First-principles data

Within SevenNet-l3i5 (machine-learned potential), TaNbO5 (Pmn21) is found to have a formation energy of -2.69 eV/atom. Within PET-MAD-S 1.6 (machine-learned potential), GaAl5N5As (P3m1) (remark: doubtful: it includes the strain energy of another functional's geometry) is found to have a formation energy of -1.12 eV/atom. Within PW91, TaNbP2 (Imm2) is found to have a formation energy of -1.00 eV/atom. Within PET-OMat-S (machine-learned potential), SbB5N6 (P-6m2) (remark: doubtful: it includes the strain energy of another functional's geometry) is found to have a formation energy of 0.66 eV/atom. SnGe3S4 (C2/m) was studied in PBEsol, where its formation energy equals -0.33 eV/atom. Within PET-OMAD-S (machine-learned potential), Sn5Ge7Si4 (P3m1) is found to have a formation energy of 0.10 eV/atom. Hf2ZrMoN4 (P3m1) was studied in vdW-DF-C09 (remark: doubtful: it includes the strain energy of another functional's geometry), where its formation energy equals -1.56 eV/atom. Within PBEsol, AlNbCSi (R3m) is found to have a formation energy of -0.25 eV/atom. Within PBEsol, ThHf2O6 (P-31m) (remark: doubtful: two programs disagree under PBEsol) is found to have a formation energy of -3.57 eV/atom. Within PET-OMat-S+D3(BJ) (machine-learned potential), LaAgSe2 (P212121) is found to have a formation energy of -1.26 eV/atom. Within PET-OMAD-S (machine-learned potential), Ta2NbN3 (Imm2) (ordering with Imm2 symmetry, 42% of pairs unlike) is found to have a formation energy of -1.36 eV/atom. Sr2ZrSnO6 (P4/mbm) was studied in PBE, where its formation energy equals -2.74 eV/atom. Li2NbSbSe6 (R-3) was studied in PBEsol, where its formation energy equals -0.51 eV/atom. Within MACE-MPA-0+D3(BJ) (machine-learned potential), ScCu2GaO4 (P-3m1) is found to have a formation energy of -1.98 eV/atom. VNb2TaSe8 (Cmmm) was studied in PBEsol (remark: doubtful: it includes the strain energy of another functional's geometry), where its formation energy equals -0.61 eV/atom. Ta2NbCN2 (Pm) was studied in PBEsol, where its formation energy equals -1.01 eV/atom. Within PET-OMat-S (machine-learned potential), PdCo2Ni (Pmm2) is found to have a formation energy of 0.07 eV/atom. Within optB88-vdW, a sheet of AlGaCdS4 is found to have a formation energy of -0.81 eV/atom. ZrTiO4 (P-4m2) was studied in LDA, where its formation energy equals -3.51 eV/atom. Measurements on ZrTiO4 (Pbcn) find a formation enthalpy of -2024.1 kJ/mol (298 K). Within LDA, Hg3S2Se (P3m1) is found to have a formation energy of -0.26 eV/atom. InGaSeTe (P-6m2) was studied in PBE+D3(BJ), where its formation energy equals -0.39 eV/atom. Within PBE, Ga3AlN3As (P3m1) is found to have a formation energy of -0.34 eV/atom. Within PBE, fluorite ZrO2 (remark: doubtful: it includes the strain energy of another functional's geometry) is found to have a formation energy of -3.36 eV/atom. Experimentally, ZrO2 (phase not stated) has a formation enthalpy of -258.2 kcal/mol (298 K). BaPS3 (P21/c) was studied in MACE-MPA-0 (machine-learned potential), where its formation energy equals -1.19 eV/atom. In3GaTeSe3 (Pm) was studied in PET-MAD-S 1.6+D3(BJ) (machine-learned potential), where its formation energy equals -0.59 eV/atom. Within WC, PbSnO3 (P4mm) is found to have a formation energy of -1.48 eV/atom. Within PET-OMat-S (machine-learned potential), InAl2N3 (Cm) is found to have a formation energy of -0.89 eV/atom. Within PBEsol, rocksalt ZnTe (Fm-3m) is found to have a formation energy of -0.16 eV/atom. Experimentally, ZnTe (F-43m) has a formation enthalpy of -119.2 kJ/mol (experimental value from handbooks). SbAl5PAs5 (Cm) was studied in LDA (remark: doubtful: it includes the strain energy of another functional's geometry), where its formation energy equals -0.29 eV/atom. Ga2AlP3 (P3m1) was studied in PET-MAD-S 1.6 (machine-learned potential), where its formation energy equals -0.59 eV/atom. Within PBEsol, CoHf2 (Fm-3m) is found to have a formation energy of -0.08 eV/atom. Within LAK, PtOTe (P3m1) (remark: doubtful: it includes the strain energy of another functional's geometry) is found to have a formation energy of -0.35 eV/atom.